Simulation summary

wurtzite ZnO (P63mc), -0.8% uniaxial strain along [1-100]
functional: GGA-PBE
volume: 12.3 Å³/atom
experiment: unstrained ZnO (P63mc): volume 11.90 Å³/atom (293 K, diffraction)

Ca2CdSnF8 (P4mm)
functional: PBE+D3(BJ)
volume: 15.0 Å³/atom